Calculated properties

At the RPA@r2SCAN level, Hf3C2F (space group P-3m1) shows an enthalpy of formation of -1.26 eV atom⁻¹. At the PBEsol level, L12 NbRu3 (space group Pm-3m) (uniaxial [001] strain of -1%) shows an average DOS within approximately ±0.2 eV of the Fermi level of 1.065 states/eV per atom, a Fermi velocity averaged over the Fermi surface of 4.971 10⁵ m/s, an E_strain of 1.299 meV/atom and a σ (uniaxial, tension positive) of -2.716 GPa. At the PET-OMat-S (machine-learned potential) level, MgNi2Zn3 (space group P6/mmm) shows a Hill-averaged shear modulus G_H of 43.69 GPa, an E_Hill of 114.0 GPa, an elastic tensor component C11 of 138.8 GPa, an elastic tensor component C12 of 65.61 GPa, an elastic tensor component C13 of 70.03 GPa and an elastic tensor component C33 of 202.8 GPa. At the HSE06 level, CoPt3 (space group C2/m) ((001) biaxial strain, ε = +2.4%) shows an average DOS within approximately ±0.2 eV of the Fermi level of 0.459 states/eV per atom, a spin polarisation near the Fermi level of -37.72 %, a max. atomic spin moment m_s of 2.496 Bohr magnetons, an E_strain of 16.12 meV/atom and a mean biaxial stress (tension positive) of 7.066 GPa. In the lab, unstrained CoPt3 (Pm-3m) shows an ordered moment of 1.64 μB (for Co, polarized neutron diffraction). According to SevenNet-l3i5+D3(BJ) (machine-learned potential), SrZnC2O6 (space group R-3) ((10-10) biaxial strain, ε = +1.5%) has an E_strain of 1.823 meV/atom and a mean biaxial stress (tension positive) of 1.639 GPa. At the HSE06 level, MgCd2Sb2 (space group P-3m1) (in the MgCd2As2 lattice) shows a calculated bandgap of 0.00 eV. At the r2SCAN level, Al8P4As3Sb (space group P3m1) (uniaxial [11-20] strain of -1.5%) (remark: without LO-TO splitting) shows a highest optical phonon frequency at Γ of 468 cm-1. At the vdW-DF3-opt1 level, YPd2Ga (space group P6_3/mmc) (9 GPa) shows a V/N of 17.1 Å3/atom. According to GFN1-xTB (tight binding), SiGe3 (space group R3m) (+3% biaxial strain in the (0001) plane) (remark: without LO-TO splitting) has a highest optical phonon frequency at Γ of 312 cm-1. According to PET-MAD-S 1.6 (machine-learned potential), Cd2Zr3O8 (space group C2/m) (-2.4% uniaxial strain along [001], other dimensions held) has an E_strain of 6.652 meV/atom and a σ (uniaxial, tension positive) of -6.256 GPa. At the B1WC level, Ag2CdSiS4 (space group Pmn2_1) (+1.6% biaxial strain in (010), no Poisson relaxation) shows a calculated bandgap of 2.05 eV. In the lab, unstrained Ag2CdSiS4 (Pmn21) shows a band gap of 2.56 eV (powder, diffuse reflectance). According to BEEF-vdW, YNi2Si2 (space group I4/mmm) has a V/N of 15.1 Å3/atom. When it is measured, the volume is 14.97 Å³/atom (diffraction). At the r2SCAN level, AgGaSe2 (space group P-4m2) shows a V/N of 24.8 Å3/atom. As measured, AgGaSe2 (I-42d) has a volume of 24.26 Å³/atom (diffraction). At the r2SCAN level, Mg3Zn2Sn (space group P4/mmm) (remark: doubtful) shows an average DOS within approximately ±0.4 eV of the Fermi level of 0.313 states/eV per atom. According to r2SCAN, InAlP2 (space group P3m1) (-2.25% [0001] uniaxial strain, lateral dimensions fixed) has an average nearest-neighbour interatomic distance of 2.393 Å, a minimum first-shell coordination distance d_min of P of 2.336 Å and a longest center-to-vertex distance in the P coordination polyhedron of 2.525 Å. According to MACE-MPA-0+D3(BJ) (machine-learned potential), MgTiO3 (space group Cmcm) (remark: without LO-TO splitting) has a highest optical phonon frequency at Γ of 729 cm-1. In experiments on MgTiO3 (R-3), the highest zone-centre phonon is 714 cm⁻¹ (powder, 293 K, Raman spectroscopy).